Formula & Symmetry & Case & Functional & Volume [Å³/atom] & experimental value \\
\hline
Cd5Hg3Se6Te2 & R3m & - & MACE-MPA-0 (machine-learned potential) & 32.2 & - \\
InPd$_5$Zr$_4$ & P4/mmm & - & DFT-r2SCAN & 18.5 & - \\
FeB2 & P6/mmm & - & DFT (LDA) & 6.8 & volume 8.12 Å³/atom (diffraction) \\
CsF$_6$LiZr & P312 & +1.5% isotropic strain within the (0001) plane & DFT-PBEsol & 18.8 & - \\
beta-iron(III) oxide & - & - & DFT-r2SCAN & 10.5 & Fe2O3 (R-3c): volume 10.04 Å³/atom (diffraction) \\
PdSe$_4$Sn & C2/m & initial symmetry C2/m & r2SCAN+rVV10 & 23.3 & - \\
InS$_2$Sb$_3$Te$_4$ & Pm & +2% isotropic strain within the (001) plane & rev-vdW-DF2 & 30.3 & - \\
Mo3Co2NiSi3 & P3m1 & -2% uniaxial strain along [1-100] & HISS & 13.6 & - \\
C$_{10}$H$_{10}$Cl$_2$CdN$_6$O$_2$ & P-1 & at p = 2 GPa & r2SCAN+D3(BJ) & 9.8 & - \\
Al$_8$W & I4/mmm & +2% isotropic strain within the (001) plane & DFT-HSE06 & 16.1 & - \\
Bi$_2$PrZn$_3$ & P-3m1 & +3.6% isotropic strain within the (0001) plane & PET-OMat-S (machine-learned potential) & 24.9 & - \\
C$_2$H$_6$N$_4$Se$_2$ & P2$_1$/c & at p = 3 GPa & PET-MAD-S 1.6+D3(BJ) (machine-learned potential) & 9.8 & - \\
Mg3Zn3S2Se4 & P3m1 & at 4 GPa & DFT-r2SCAN & 21.9 & - \\
RuO$_3$ (ruthenium trioxide) & R-3c & - & DFT-PBEsol & 10.9 & - \\
Mg$_7$S$_2$Se$_2$Te$_3$ & R3m & - & DFT-PBEsol & 27.9 & - \\
ordered Hf$_{0.5}$Ti$_{0.5}$Ag$_5$ & I4/mmm & +0.5% [001] uniaxial strain & DFT-r2SCAN & 17.6 & - \\
Al$_7$FeNb$_2$Ti$_2$ & Imm2 & - & DFT-PBEsol & 15.1 & - \\
rock-salt TaC & Fm-3m & - & SevenNet-l3i5 (machine-learned potential) & 11.2 & volume 11.04 Å³/atom (diffraction) \\
CrNi$_9$Sc$_2$ & P4/mmm & - & DFT-PBEsol & 11.6 & - \\
O$_3$PSr & I4/mmm & - & DFT-r2SCAN & 10.9 & - \\
Co$_3$NiSi$_4$Ta$_2$ & P-4m2 & - & DFT-r2SCAN & 12.5 & - \\
In4NAs3 & Pmm2 & +0.75% biaxial strain in the (001) plane & DFT-PBEsol & 24.5 & - \\
C$_2$H$_7$N$_3$O$_2$ & P-1 & - & r2SCAN+D3(BJ) & 7.6 & volume 7.98 Å³/atom (293 K, diffraction) \\
F$_2$H$_4$LuSc & I4/mmm & - & DFT-r2SCAN & 16.5 & - \\
Al$_4$Ga$_4$SSe$_7$ & P3m1 & +4.5% isotropic strain within the (0001) plane & HSE06+D3 & 26.4 & - \\
GaGe$_2$Ni$_9$ & P4/mmm & - & DFT-PBEsol & 11.0 & - \\
Al$_2$InN$_4$Sc & P3m1 & -1% [0001] uniaxial strain & DFT-PBEsol & 12.6 & - \\
CuGaO$_6$Ti$_2$ & R3 & - & DFT-PBEsol & 10.1 & - \\
F$_6$Li$_2$W & P-31c & - & DFT-PBEsol & 11.2 & - \\
F$_3$GaNb & Pm-3m & - & DFT-PBEsol & 14.8 & - \\
hexagonal WC & P-6m2 & -0.75% biaxial strain in the (11-20) plane & DFT (LDA) & 10.0 & unstrained WC (P-6m2): volume 10.32 Å³/atom (diffraction) \\
Hf12Te3S & P1 & +3.6% biaxial strain in the (001) plane & DFT-PBEsol & 21.6 & - \\